compound; space group; case; method; remark; result; experimental value
ZnCd3O4; P-43m; -; DFT (PBEsol); doubtful; "Voigt–Reuss–Hill shear modulus 19.66 GPa; Hill-averaged Young's modulus 55.79 GPa; Poisson's ratio (Voigt–Reuss–Hill average) 0.419; longitudinal acoustic velocity (polycrystalline average) 4.677 km/s; transverse wave speed cT in a polycrystalline solid 1.748 km/s; Debye temperature ΘD from the average sound velocity 239.2 K"; -
Y2ScNbO7; Cm; -; DFT (PBE); -; ΔEf -3.34 eV atom⁻¹; -
cubic potassium trifluorocuprate(II); -; -; DFT (PBEsol); -; unit-cell parameter a 3.994 Å; -
Al4P3As; Pm; Zn substituting for Al (site 4 of 4), 12.5% Zn; r2SCAN meta-GGA; -; "unit-cell parameter a 6.413 Å; lattice constant b 3.868 Å; length of lattice vector c 6.769 Å; ⟨dNN⟩ (dopant site, 4-fold coordination) 2.389 Å; volumetric strain based on volume per atom -0.323 %"; -
Hf2N2O (100); C2/m; 4.4 Å film; MACE-MPA-0 (machine-learned potential); -; surface energy γ 1.82 J/m^2; -
WC-type niobium(III) nitride; -; -; r²SCAN+rVV10; -; electronic DOS in a window of about ±0.2 eV centered on the Fermi energy 0.084 states/eV per atom; -
pyrite palladium diselenide (010); -; 12.5 Å film; DFT-LDA; -; WF 5.05 eV; PdSe2 (puckered pentagonal layered, Pbca): work function = 4.88 eV (film, 20 layers, Kelvin probe force microscopy)
SrCrO2; P4/mmm; -; PBE+U; -; "calculated widest DOS gap near the Fermi level EF 0.932 eV; calculated gap between the highest occupied and lowest unoccupied levels 0.932 eV"; -
CdHgSSe; R3m; neutral mercury-on-cadmium antisite defect (HgCd), 28-atom cell, from the pure elements; DFT (PBE); -; E_f 0.89 eV; -
RuCu2Al3; Pmma; -; DFT (PBEsol); -; "unit-cell parameter a 5.750 Å; lattice constant b 3.020 Å; length of lattice vector c 8.946 Å"; -
MgIn2; C2/m; -; DFT (PBEsol); -; "electronic DOS in a window of about ±0.2 eV centered on the Fermi energy 0.404 states/eV per atom; mean carrier speed at the Fermi energy 11.64 10⁵ m/s"; -
sodium hexafluoroarsenate(V); -; slab model of the (001) surface, about 8 Å thick (on the ordered crystal's own axes), with Cl for the outermost F; DFT (PBEsol); -; "mean nearest-neighbour (NN) spacing 1.887 Å; vertical distance between the top and bottom atoms 8.800 Å; minimum distance d_min from a substitution site to any atom in the rest of the slab 2.165 Å"; -